First-principles data

Sr₄Zr₃PbO₁₂ in P-1, No. 2 | GGA-PBEsol | shear modulus (Hill average): 78.65 GPa | Young's modulus (Hill average): 200.8 GPa | highest zone-centre vibration of the computed cell: 749.7 cm⁻¹ | energy of mixing from SrZrO3 and SrPbO3 in the Pnma structure: 1.389 meV/atom | Poisson's ratio (Hill average): 0.277 | longitudinal speed of sound in a polycrystal: 6.448 km/s
Ti₂PtAu in P4/mmm, No. 123 | GGA-PBEsol | elastic constant C13: 152.5 GPa | elastic constant C33: 307.6 GPa | elastic constant C44: 113.1 GPa | Drude plasma energy (mean over directions): 5.745 eV | Drude plasma energy (in the basal plane): 5.638 eV | Drude plasma energy (along c): 5.952 eV
GeSn₂Te₂Se in C2, No. 5 | HSE | electron effective mass: 0.15 m_e
zinc-blende ZnSe in F-43m, +2.25% uniaxial strain along [110] | r²SCAN | lowest optical phonon at the zone centre (negative if imaginary): 198.4 cm⁻¹ | mean electronic relative permittivity: 6.429 | long-wavelength refractive index (mean over directions): 2.535 [measured: unstrained ZnSe (F-43m): electronic permittivity = 5.9, refractive index = 2.44 (at 2000 nm, 298 K)]
CeCo₂P₂ in I4/mmm, No. 139 | PBEsol+SOC | density of states within about 0.4 eV of the Fermi level: 1.310 states/eV per atom | largest spin moment on one atom: 0.637 μB | largest orbital moment on one atom, in size: 0.082 μB
CoNiB₂ in Amm2, No. 38 | HSE | transverse speed of sound in a polycrystal: 4.477 km/s | elastic Debye temperature: 754.7 K
MgZrZn in P4/nmm, No. 129 | r²SCAN | resistivity times mean free path, ρλ (along c): 33.96 10⁻¹⁶ Ω m²
antiperovskite Ni₃InN | RPA@PBEsol (remark: doubtful: it includes the strain energy of another functional's geometry) | formation energy: -0.1 eV/atom
SiO2 in Ibam, -3.6% biaxial strain in the (010) plane | r²SCAN | lattice constant a: 4.675 Å | lattice constant b: 10.93 Å | lattice constant c: 8.608 Å | density: 2.721 g/cm³ | mean distance to the nearest neighbour: 1.603 Å | shortest distance from Si to its first shell of neighbours: 1.599 Å [measured: unstrained SiO2 (amorphous, fused quartz glass): density = 2.2 g/cm³ (293 K)]
YMnIr₂Al in I-4m2, No. 119 | MACE-MPA-0 (machine-learned potential) (remark: not the ground state) | bulk modulus: 126 GPa
Rh₂Cl₂I₃Br in P1, No. 1 | rVV10 | volume: 29 Å³/atom
CdSc₃O in Pm-3m, No. 221 | MACE-MPA-0 (machine-learned potential) | volume: 17 Å³/atom